With DFT (r2SCAN), we obtain for BeP2O4F4 (space group C2/c) a volume of 13.4 Å³/atom.
With DFT (r2SCAN), we obtain for TiF4 (space group I4/mmm) a volume of 12.2 Å³/atom.
With DFT (r2SCAN), we obtain for LaRhSi2B (space group I4mm) a volume of 16.1 Å³/atom.
With DFT (r2SCAN), we obtain for CaAg2Tl (space group Pmma) a volume of 23.6 Å³/atom.
Calculations on Rb2BeSiO4 (space group F-43m) with PBE0 yield a volume of 13.5 Å³/atom.
Calculations on Pt4Zn3Ge5 (space group P-43m) with DFT (r2SCAN) yield a volume of 17.6 Å³/atom.
Calculations on ZrAu (space group Pm-3m) with DFT-PBEsol yield a volume of 19.4 Å³/atom.
With DFT (r2SCAN), we obtain for Li2MgF4 (space group Pbam) a volume of 9.7 Å³/atom.
Calculations on B4N4Te3 (space group P2) with DFT (r2SCAN) yield a volume of 18.7 Å³/atom.
With r2SCAN+rVV10, we obtain for Rb4Zr3Se14 (space group C2/c) a volume of 29.9 Å³/atom. When it is measured, the volume is 29.84 Å³/atom (153 K, diffraction).
With DFT-PBE, we obtain for MoRuBe2 (space group Fm-3m) a volume of 11.4 Å³/atom.
With r2SCAN+rVV10, we obtain for BaAuInSb (space group Cmcm) a volume of 28.9 Å³/atom.